calcite-type FeBO3; LAK; spin moment of Fe: 4.03 μB [experimental value: ordered moment = 4.7 μB (for Fe, 77 K)]
D03 AlFe3; PBE+D3; spin moment of Fe: 2.36 μB [experimental value: ordered moment = 1.46 μB (D03, for Fe, Fe1 site)]
Fe2BaSe3 (Pnma); PBE0; spin moment of Fe: 3.42 μB [experimental value: ordered moment = 2.75 μB (for Fe, 5 K, neutron powder diffraction)]
FeHoO3 perovskite; r2SCAN0 (remark: 4f moments left out); spin moment of Fe: 4.06 μB [experimental value: ordered moment = 4.6 μB (for Fe, 43 K)]
brownmillerite Fe2Ca2O5; DFT (LDA); spin moment of Fe: 2.97 μB [experimental value: ordered moment = 4.5 μB (for Fe, 4.2 K)]